{"compound": "rocksalt MgS", "method": "rev-vdW-DF2", "unit-cell edge length a [Å]": 5.208, "experiment": "a = 5.191 Å (face-centred cubic)"}
{"compound": "chalcopyrite CuGaS2", "method": "r2SCAN, harmonic", "remark": "without LO-TO splitting", "highest Γ-point phonon frequency [cm^-1]": 361, "experiment": "highest zone-centre phonon = 372 cm⁻¹ (chalcopyrite, Raman spectroscopy)"}
{"compound": "KVO3", "space_group": "Pbcm", "method": "HSE06", "unit-cell edge length a [Å]": 5.307, "b lattice parameter [Å]": 10.810, "lattice parameter c [Å]": 5.679, "experiment": "a = 5.176, b = 10.794, c = 5.68 Å (diffraction, on the paper's own axes)"}
{"compound": "L12 PdAu3", "method": "r2SCAN+D3", "V/N [Å³ per atom]": 16.5}
{"compound": "CuInTe2", "space_group": "I-42d", "method": "SCAN", "P-wave velocity [km s⁻¹]": 3.61, "transverse sound speed cT [km s⁻¹]": 1.92, "Debye characteristic temperature [K]": 204, "experiment": "longitudinal speed of sound = 3.52 km/s (at room temperature, by ultrasonic pulse-echo, on a polycrystal), transverse speed of sound = 1.853 km/s (polycrystal, 295 K, ultrasonic pulse-echo), Debye temperature = 195 K (chalcopyrite)"}
{"compound": "tetragonal TlSe", "space_group": "I4/mcm", "method": "AM05", "P-wave velocity [km s⁻¹]": 2.14, "transverse sound speed cT [km s⁻¹]": 1.15, "Debye characteristic temperature [K]": 124, "experiment": "Debye temperature = 180 K (tetragonal)"}
{"compound": "CaV2O6", "space_group": "C2/m", "method": "r²SCAN", "V/N [Å³ per atom]": 14.2}
{"compound": "C15 LuIr2", "method": "r²SCAN", "V/N [Å³ per atom]": 17.4, "experiment": "volume = 17.30 Å³/atom (diffraction)"}
{"compound": "Cu3N", "space_group": "Pm-3m", "system": "on the r2SCAN structure", "method": "an optimally tuned hybrid with spin-orbit coupling", "calculated smallest direct band-gap energy Eg,dir [eV]": 1.62, "experiment": "Cu3N (Pm-3m): smallest direct gap = 2.21 eV (film, deposited in pure N2 at 3.5 Pa, Tauc plot)"}
{"compound": "BeTe", "space_group": "F-43m", "method": "r2SCAN+D4", "static dielectric constant ε0": 8.1}
{"compound": "famatinite-type Cu3SbSe4", "method": "r²SCAN", "ΔEf [eV atom⁻¹]": -0.24, "experiment": "formation enthalpy = -178.6 kJ/mol, or -0.2314 eV/atom (298 K, EMF)"}
{"compound": "BiMg2VO6", "space_group": "Pnma", "method": "LDA", "unit-cell edge length a [Å]": 11.970, "b lattice parameter [Å]": 5.392, "lattice parameter c [Å]": 7.829}
{"compound": "Pb5Ge3O11", "space_group": "P3", "method": "BEEF-vdW", "shear modulus (isotropic average) [GPa]": 19.4, "isotropic Young's modulus [GPa]": 48.1, "Poisson's ratio (polycrystalline average)": 0.239, "single-crystal elastic constant C11 [GPa]": 60.3, "single-crystal elastic constant C12 [GPa]": 22.8, "single-crystal elastic constant C13 [GPa]": 11.4, "experiment": "shear modulus = 23.91 GPa (trigonal, single crystal, 298 K, Hill average of single-crystal constants, adiabatic, resonance), Poisson's ratio = 0.249 (trigonal, single crystal, 298 K, Hill average of single-crystal constants, adiabatic, ultrasonic pulse), C11 = 67.8 GPa (298 K, ultrasonic pulse superposition), C12 = 25.2 GPa (298 K, ultrasonic pulse superposition), C13 = 17.9 GPa (298 K, ultrasonic pulse superposition)"}
{"compound": "thenardite (Na2SO4)", "space_group": "Fddd", "system": "structure from r2SCAN relaxation", "method": "r2SCAN with independent particles and HSE06's gap", "ε_inf": 2.29}
{"compound": "antifluorite Mg2Ge", "space_group": "Fm-3m", "method": "PBE0", "calculated smallest direct band-gap energy Eg,dir [eV]": 2.30, "experiment": "smallest direct gap = 1.64 eV"}
{"compound": "SrGeO3", "space_group": "Pm-3m", "method": "PBE0", "single-crystal elastic constant C33 [GPa]": 335, "single-crystal elastic constant C44 [GPa]": 162, "single-crystal elastic constant C66 [GPa]": 162}
{"compound": "ZnSc2S4", "space_group": "Fd-3m", "method": "LDA", "calculated smallest direct band-gap energy Eg,dir [eV]": 0.23, "experiment": "band gap = 2.07 eV (powder, diffuse reflectance)"}
{"compound": "tetragonal U3Si", "method": "PBEsol", "V/N [Å³ per atom]": 18.4, "experiment": "volume = 19.77 Å³/atom (diffraction)"}
{"compound": "TiOCl", "space_group": "Pmmn", "method": "r2SCANh", "bulk modulus B [GPa]": 30, "experiment": "bulk modulus = 31 GPa (orthorhombic layered oxyhalide, ambient-pressure phase, 300 K, synchrotron x-ray powder diffraction)"}
{"compound": "NbMn2 Laves phase", "method": "PBE0", "V/N [Å³ per atom]": 16.4}
{"compound": "C14 Laves phase NbFe2", "method": "HSEsol", "magnetic moment [Bohr magnetons per atom]": 1.65}
{"compound": "Zr5Sn3", "space_group": "P6_3/mcm", "method": "RPBE", "V/N [Å³ per atom]": 23.4}
{"compound": "BiTeI", "space_group": "P3m1", "method": "B3LYP", "remark": "it relaxed far from the starting structure; the highest of several in any direction", "wavenumber of the LO mode at the zone centre [cm^-1]": 146}
{"compound": "YbAs", "space_group": "Fm-3m", "method": "vdW-DF3-opt2", "V/N [Å³ per atom]": 23.8, "experiment": "volume = 23.12 Å³/atom (diffraction)"}